antimony sulfobromide (Pnma, orthorhombic), (100) plane strained biaxially by +2.4% by PBE+D3(BJ) => a-axis lattice constant 8.025 angstrom, unit cell dimension b 4.027 angstrom, lattice parameter c 9.968 angstrom, calculated density 4.819 g/cm^3, avg. NN distance rNN 2.659 angstrom, shortest Sb nearest-neighbour distance 2.509 angstrom; vs measured: SbSBr (Pnma): a = 8.26, b = 3.97, c = 9.79 Å (diffraction, on the paper's own axes); unstrained SbSBr (Pnma): density = 4.94 g/cm³ (298 K, X-ray)
copper cobalt tin sulfide (Fmm2, orthorhombic), +2% uniaxial deformation along [001] by DFT (PBE) => maximum local spin moment 2.084 μ_B, E_strained − E_unstrained 1.249 meV atom⁻¹, σ_uniaxial (tensile > 0) 0.996 GPa
SnWO5 (I4mm, tetragonal) by CHGNet 0.3.0 (machine-learned potential) => atomic volume 19.1 Å³ per atom
nickel trialuminide (R-3m, rhombohedral), -0.75% uniaxial deformation along [0001] by WC => density of states within about 0.2 eV of the Fermi energy 0.305 states/eV per atom, mean magnitude of the group velocity on the Fermi surface 6.661 10⁵ m/s
Cs5RbCl6 (P-3m1, trigonal) by DFT (PBEsol) => atomic volume 40.0 Å³ per atom
silver chromium diselenide (R3m, rhombohedral), (11-20) plane strained biaxially by -1.5% by DFT (PBE) => maximum local spin moment 2.791 μ_B, E_strained − E_unstrained 3.966 meV atom⁻¹, ⟨σ∥⟩ (tension positive) -1.874 GPa; vs measured: unstrained AgCrSe2 (R3m): ordered moment = 2.7 μB (for Cr, neutron diffraction)
La2NiS4 (I4/mmm, tetragonal), -2% uniaxial deformation along [001] by MACE-MPA-0 (machine-learned potential) => atomic volume 22.5 Å³ per atom
CoNi3 (R-3m) by PET-OMat-S (machine-learned potential) => bulk elastic modulus 198 GPa
palladium by DFT (PBEsol) => density of states within about 0.2 eV of the Fermi energy 2.152 states/eV per atom, mean magnitude of the group velocity on the Fermi surface 2.942 10⁵ m/s, GH 59.10 GPa, modulus of elasticity (Hill average) 161.7 GPa, elastic tensor component C11 246.9 GPa, elastic tensor component C12 182.0 GPa; vs measured: shear modulus = 50 GPa (fcc, 293 K), Young's modulus = 113 GPa (fcc), C11 = 227.1 GPa (fcc, 298 K), C12 = 173 GPa (single crystal, 298 K)
Mg2AsI (R3m, rhombohedral) by PET-OMat-S+D3(BJ) (machine-learned potential) (remark: without LO-TO splitting) => ω_max(Γ) 350 cm-1
GeSiO4 (Cm) by DFT (PBEsol) => calculated energy gap 4.07 eV
Er4PrCo6Sn11 (Cmmm) by DFT (PBE) => atomic volume 20.9 Å³ per atom
ordered Ta0.5Nb0.5N (P-6, hexagonal), +2% uniaxial deformation along [0001] by PET-OMAD-S (machine-learned potential) => atomic volume 11.4 Å³ per atom
Ge2Si3 (Imm2), -0.5% uniaxial strain along [001] by GFN1-xTB (tight binding) (remark: doubtful: the gap is so narrow that the bands may be crossed or inverted) => calculated direct gap Eg,dir 0.204 eV
ZrGeSiN4 (I212121, orthorhombic) by PET-OMAD-S (machine-learned potential) => E_form -0.93 eV per atom
Co4Al3Fe (P4/mmm, tetragonal), (100) plane strained biaxially by +2% by rev-vdW-DF2 => magnetic moment 0.66 μB per atom
MgInAlO4 (R3m), at 4.5 GPa by HSE06 hybrid DFT => calculated energy gap 4.26 eV
WTi2VS8 (Cmm2, orthorhombic) by DFT-LDA => calculated energy gap 0.00 eV
YAlN2 (P3m1) by DFT (PBEsol) => calculated density 5.290 g/cm^3, avg. NN distance rNN 2.213 angstrom, a-axis lattice constant 3.185 angstrom, lattice parameter c 15.42 angstrom, avg. NN distance at the Al site (6 neighbors) 2.154 angstrom
Ba3ZrTi2O9 (P4/mmm), +3% shear strain between [110] and [001] by optB88-vdW => calculated energy gap 1.75 eV
cubic BaTiO3 (Pm-3m) by GLLB-SC => average electron effective mass 0.76 m₀; vs measured: BaTiO3 (P4mm): electron mass = 6.5 m_e (n-type)
B4N2AsP (P1, triclinic) by GFN1-xTB (tight binding) => density of states within about 0.2 eV of the Fermi energy 0.212 states/eV per atom
VNbS4 (Cmmm, orthorhombic), 8 GPa by DFT (PBEsol) => a-axis lattice constant 8.068 angstrom, unit cell dimension b 8.128 angstrom, lattice parameter c 3.138 angstrom, calculated density 4.391 g/cm^3, avg. NN distance rNN 2.285 angstrom, shortest Nb nearest-neighbour distance 2.368 angstrom
BaAl2ZrO6 (R32) by SCAN => harmonic mean of the directional hole effective masses 1.044 m₀
Al3B5N8 (Cm, monoclinic) by GLLB-SC => harmonic mean of the directional hole effective masses 0.745 m₀
SrZn4S5 (R-3m) by PET-OMAD-S (machine-learned potential) => atomic volume 17.7 Å³ per atom
Au2Bi2SnSb (Pmm2, orthorhombic) by PW91 (remark: doubtful: it includes the strain energy of another functional's geometry) => E_form -0.03 eV per atom
ferroelectric orthorhombic zirconium dioxide by MACE-MPA-0 (machine-learned potential) => atomic volume 11.8 Å³ per atom; vs measured: volume = 11.28 Å³/atom (diffraction)
CoPd3 (Pm-3m, cubic), constrained to the Pd3Ir lattice by DFT (PBEsol) => magnetic moment 0.81 μB per atom; vs measured: unstrained CoPd3 (phase not stated): saturation moment per atom = 0.85 μB (extrapolated to 0 K and infinite field, magnetic induction)
In6SSe2Te6, free-standing 2D crystal by DFT (PBEsol) => density of states within about 0.2 eV of the Fermi energy 0.341 states/eV per atom
ordered Ba0.5Sr0.5TiO3 (Amm2, orthorhombic), applied [010]–[001] shear of +1.2% by DFT (PBEsol) => calculated energy gap 2.11 eV; vs measured: Ba0.5Sr0.5TiO3 (alloy, Pm-3m): optical gap = 3.05 eV (film, spin-coated at 5500 rpm on Si, annealed at 850 C, Tauc plot from reflectance)
ScInO3 (R32, rhombohedral), (0001) plane strained biaxially by +2% by DFT (PBE) => atomic volume 13.0 Å³ per atom